DFT results

Task: estimate the HSE result for a sheet of ScSbSeTe2 (remark: doubtful).
Answer: ionization potential 6.23 eV

Q: What does PBEsol+SOC give for Nb3Zr (space group Cmmm) (+2.4% equibiaxial strain in (001))?
A: The density of states within about 0.2 eV of the Fermi level is 1.559 states/eV per atom and the mean Fermi velocity is 3.521 10⁵ m/s.

Q: What does PET-MAD-S 1.6 (machine-learned potential) give for ordered Hf0.4Ti0.6N (space group I4/mmm) (ε_[100] = +1.5%, uniaxial)?
A: The volume is 10.6 Å³/atom.

Task: estimate the GGA-PBEsol result for ordered GaP0.375As0.625 (space group P2).
Answer: formation energy -0.34 eV/atom

Q: What does HSE06@PBE give for InKP2S7 (space group C2) (-1.5% equibiaxial strain in (001))?
A: The calculated smallest direct gap is 3.079 eV.

Q: What does GGA-PBEsol give for NbP (space group I41md) (-1.5% equibiaxial strain in (110)) (remark: without LO-TO splitting)?
A: The highest zone-center phonon is 406 cm-1.
Experimentally, unstrained NbP (non-centrosymmetric body-centred tetragonal (NbAs type), I41md) has a highest zone-centre phonon of 389.2 cm⁻¹ (single crystal, 300 K, polarized micro-Raman).

Task: estimate the PET-MAD-S 1.6 (machine-learned potential) result for CuInTe2 (space group I-42d) (+2.25% biaxial strain in the (110) plane).
Answer: volume 31.1 Å³/atom
In experiments on unstrained CuInTe2 (I-42d), the volume is 29.33 Å³/atom (diffraction).

Q: What does PBE+D4 give for ordered AlP0.5As0.5 (space group R3m) (ε_[11-20] = +1.5%, uniaxial)?
A: The volume is 21.7 Å³/atom.

Q: What does GGA-PBE give for Ni2PdCo (space group R3m)?
A: The formation energy is 0.07 eV/atom.

Task: estimate the HSE result for ordered WS1.5Te0.5 (space group P3m1) (ε_[1-100] = -1.2%, uniaxial).
Answer: calculated band gap 1.02 eV

Task: estimate the RPBE+D3 result for GaBNP (space group P-6m2) (-1.2% biaxial strain in the (0001) plane).
Answer: volume 15.1 Å³/atom

Task: estimate the revPBE result for Li3In (space group Fm-3m) (+1.5% uniaxial strain along [110]).
Answer: density of states within about 0.2 eV of the Fermi level 0.402 states/eV per atom and mean Fermi velocity 8.459 10⁵ m/s

Task: estimate the GGA-PBE result for BeGeP2 (space group P3m1) (with the lattice vectors of BeGeAs2).
Answer: calculated band gap 0.00 eV

Task: estimate the GGA-PBEsol result for ZrSiC2 (space group P3m1).
Answer: hole mass (harmonic mean over directions) 0.553 m_e

Q: What does PET-MAD-S 1.6 (machine-learned potential) give for La2BiF2Cl (space group P4mm) (remark: without LO-TO splitting)?
A: The highest zone-center phonon is 282 cm-1.

Q: What does WC give for Hf3TaTi4Si8 (space group Pm) (remark: doubtful: it includes the strain energy of another functional's geometry)?
A: The formation energy is -0.81 eV/atom.

Task: estimate the PBE0@PBE result for NbTaO5 (space group Pmc21) (-0.75% equibiaxial strain in (001)).
Answer: calculated band gap 5.35 eV

Q: What does r2SCAN0 give for zincblende GaAs (ε_[110] = +0.8%, uniaxial)?
A: The calculated band gap is 1.83 eV.
In the lab, unstrained GaAs (F-43m) shows a band gap of 1.4 eV (300 K).

Q: What does HSE06@PBE give for HgZn2S2Se (space group Cm)?
A: The calculated smallest direct gap is 1.931 eV.

Q: What does SevenNet-l3i5 (machine-learned potential) give for V2MnCrO7 (space group C2) (remark: without LO-TO splitting)?
A: The highest zone-center phonon is 741 cm-1.

Task: estimate the PBEsol+D3(BJ) result for In2CS (space group P3m1) (+1% biaxial strain in the (0001) plane).
Answer: energy relative to the unstrained cell 2.321 meV/atom and mean in-plane stress, positive in tension 1.823 GPa

Task: estimate the r²SCAN result for cubic BAs (space group F-43m).
Answer: calculated smallest direct gap 3.437 eV
When it is measured, the smallest direct gap is 4.12 eV (zinc blende, 300 K, spectroscopic ellipsometry).

Task: estimate the SevenNet-0+D3(BJ) (machine-learned potential) result for MgO (space group F-43m) (on the lattice of ZnO).
Answer: shear modulus (Hill average) 45.70 GPa, Young's modulus (Hill average) 120.8 GPa, elastic constant C11 142.1 GPa, elastic constant C12 98.47 GPa and elastic constant C44 74.58 GPa
Experiment gives unstrained MgO (Fm-3m) a shear modulus of 128 GPa and a Young's modulus of 305 GPa (ceramic).

Q: What does PBE+D3(BJ) give for BiIn2F (space group P4/nmm) (-2.4% equibiaxial strain in (001))?
A: The lattice constant a is 3.975 Å, the density is 7.753 g/cm³, the mean distance to the nearest neighbour is 2.784 Å, the shortest distance from F to its first shell of neighbours is 2.457 Å and the longest distance from F to its first shell of neighbours is 2.457 Å.